First-principles data

Li2Cr3(P2O7)2 [P-1, #2] / r2SCAN+U shifted to the HSE06 gap / refractive index at 589 nm (at 55° from c): 1.65 / refractive index at 589 nm (at 29° from b): 1.68 / refractive index at 589 nm (at 42° from a): 1.69
Hg3Te2IBr [C2/m, #12] / r2SCAN+rVV10 shifted to the HSE06 gap / refractive index at 589 nm (at 4° from c): 2.97 / refractive index at 589 nm (along b): 3.06 / refractive index at 589 nm (nearly perpendicular to the bc plane): 3.14
CsTlGeOS2 [C2/m, #12] / r2SCAN+rVV10 shifted to the HSE06 gap / refractive index at 589 nm (along b): 2.14 / refractive index at 589 nm (nearly perpendicular to the ab plane): 2.21 / refractive index at 589 nm (at 4° from a): 2.31
CsFe(HPO4)F2 [C2221] / r2SCAN+U shifted to the HSE06 gap / refractive index at 589 nm (along a): 1.64 / refractive index at 589 nm (along b): 1.62 / refractive index at 589 nm (along c): 1.65
SrCoO3 [C2/c, #15] / r2SCAN+U shifted to the HSE06 gap / refractive index at 589 nm (at 19° from a): 2.37 / refractive index at 589 nm (along b): 2.42 / refractive index at 589 nm (at 11° from c): 2.76
Fe2P2O7 [C2/m, #12] / r2SCAN+U shifted to the HSE06 gap / refractive index at 589 nm (at 11° from c): 1.49 / refractive index at 589 nm (at 23° from a): 1.52 / refractive index at 589 nm (at 5° from b): 1.53
Tb3InS6 [Pnnm] / r2SCAN shifted to the HSE06 gap / refractive index at 589 nm (along a): 2.84 / refractive index at 589 nm (along b): 2.98 / refractive index at 589 nm (along c): 2.87
infinite-layer CaCuO2 / r2SCAN shifted to the HSE06 gap / refractive index at 589 nm (across c): 3.06 / refractive index at 589 nm (along c): 1.98
C19H13IN2O2 [P21, #4] / r2SCAN+rVV10 shifted to the HSE06 gap / refractive index at 589 nm (along b): 1.74 / refractive index at 589 nm (at 29° from c): 2.02 / refractive index at 589 nm (at 40° from a): 2.13
NaSi [C2/c, #15] / r2SCAN shifted to the HSE06 gap / refractive index at 589 nm (along b): 3.79 / refractive index at 589 nm (at 55° from a): 3.82 / refractive index at 589 nm (at 27° from c): 4.13
K2CaSnTe4 [I-42m, #121] / r2SCAN+rVV10 shifted to the HSE06 gap / refractive index at 589 nm (across c): 2.85 / refractive index at 589 nm (along c): 3.03
Sr(HF2)2 [Fddd, #70] / r2SCAN shifted to the HSE06 gap / refractive index at 589 nm (along a): 1.41 / refractive index at 589 nm (along b): 1.39 / refractive index at 589 nm (along c): 1.36
C17H16N2O [P1, #1] / r2SCAN+rVV10 shifted to the HSE06 gap / refractive index at 589 nm (at 42° from c): 1.75 / refractive index at 589 nm (at 30° from a): 1.80 / refractive index at 589 nm (at 47° from b): 1.90
K2Au2UTe4 [C2/m, #12] / r2SCAN+rVV10 shifted to the HSE06 gap / refractive index at 589 nm (along b): 3.05 / refractive index at 589 nm (at 10° from a): 3.11 / refractive index at 589 nm (at 10° from c): 3.20
C13H9AuCl3N [P-1, #2] / r2SCAN+rVV10 shifted to the HSE06 gap / refractive index at 589 nm (at 39° from a): 1.95 / refractive index at 589 nm (at 26° from c): 2.23 / refractive index at 589 nm (at 51° from a): 2.43
Rb3Ho2TmO6 [C2/m, #12] / r2SCAN shifted to the HSE06 gap / refractive index at 589 nm (perpendicular to the ab plane): 1.81 / refractive index at 589 nm (along a): 1.87 / refractive index at 589 nm (along b): 1.87
ZnGa2Te2S2 [P1] / r2SCAN+rVV10 shifted to the HSE06 gap / refractive index at 589 nm (at 8° from a): 2.87 / refractive index at 589 nm (at 39° from b): 2.94 / refractive index at 589 nm (at 32° from c): 3.13
Fr2CoSe2 [Ibam] / r2SCAN+rVV10 shifted to the HSE06 gap / refractive index at 589 nm (along a): 2.12 / refractive index at 589 nm (along b): 2.13 / refractive index at 589 nm (along c): 2.34
BaLaNpO6 [P-31c, #163] / r2SCAN shifted to the HSE06 gap / refractive index at 589 nm (across c): 2.09 / refractive index at 589 nm (along c): 1.92
K3BrF6 [P21/c] / r2SCAN shifted to the HSE06 gap / refractive index at 589 nm (at 44° from a): 1.38 / refractive index at 589 nm (along b): 1.58 / refractive index at 589 nm (at 24° from c): 1.59
Sr2YFeO5 [Cmc21, #36] / r2SCAN+U shifted to the HSE06 gap / refractive index at 589 nm (along a): 1.99 / refractive index at 589 nm (along b): 1.96 / refractive index at 589 nm (along c): 1.96
CsB7O10(OH)2 [C2/c, #15] / r2SCAN shifted to the HSE06 gap / refractive index at 589 nm (at 6° from a): 1.52 / refractive index at 589 nm (along b): 1.52 / refractive index at 589 nm (nearly perpendicular to the ab plane): 1.58
C18H9BO3 [C2/c] / r2SCAN+rVV10 shifted to the HSE06 gap / refractive index at 589 nm (at 22° from c): 1.56 / refractive index at 589 nm (along b): 2.28 / refractive index at 589 nm (at 42° from a): 2.29
stannite-type Cu2ZnGeS4 / r2SCAN shifted to the HSE06 gap / refractive index at 589 nm (across c): 2.88 / refractive index at 589 nm (along c): 3.21 [experimental value: Cu2ZnGeS4 (I-4): refractive index = 2.65 (at 886 nm, variable-angle spectroscopic ellipsometry)]